Simulation summary

Task: estimate the r2SCAN+rVV10 result for Zn2TiO4 (space group Imma).
Answer: formation enthalpy -2.39 eV per atom
Experimentally, Zn2TiO4 (Fd-3m) has a formation enthalpy of -1650 kJ/mol, or -2.443 eV/atom (298 K, experimental value quoted from Kubaschewski's tables).